Computed values

| crystal | space group | case | functional | remark | result |
|---|---|---|---|---|---|
| CTiV2 | #63 | - | DFT-r2SCAN | - | shear modulus 123 GPa; Young's modulus 313 GPa |
| CsCuSe4Sm2 (131) surface | #63 | - | r2SCAN+rVV10 | - | surface energy 0.60 J/m2 |
| Mo19O59Y | #1 | - | r2SCAN+U | the magnetic order is undecided | net moment 0.01 μB/atom |
| C4MgOSi4 | #156 | - | DFT-PBEsol | - | shear modulus 164 GPa; Young's modulus 386 GPa |
| Ir2LiSi | #225 | H_i defect | BEEF-vdW | - | binding energy of one added H atom -1.00 eV; volume that one added H atom takes up 4.0 Å³; change of the cell's net moment with one H atom added 0.00 μB |
| LaCu4Ag | F-43m | - | DFT-r2SCAN | - | bulk modulus 104 GPa |
| Ca2TiSnO6 | P21/c | Sb on Ti's site | the study of a defect (r2SCAN, against HSE06's band edges) | - | defect's formation energy in mid-gap, under the growth that favours it -0.86 eV |
| Ta2VB4 | Immm | - | DFT-r2SCAN | - | volume 9.8 Å³/atom |
| RbZr4O2N3 | P-3m1 | - | DFT-r2SCAN | - | density 6.55 g/cm³; energy above competing phases 72 meV/atom; cohesive energy 6.58 eV/atom; states at Fermi level 0.02 per eV per atom |
| Pt5Sn2 | #123 | - | DFT-r2SCAN | - | energy of formation -0.39 eV/atom |
| GeRhTi | #62 | O_i defect | DFT-r2SCAN | - | binding energy of one added O atom 2.09 eV; volume that one added O atom takes up 8.4 Å³; change of the cell's net moment with one O atom added 0.00 μB |
| CaMgPO3N | Pnma | - | PBEsol ΔSCF, scaled to measurement | - | estimated energy of Ce³⁺'s lowest 4f-5d absorption 3.51 eV |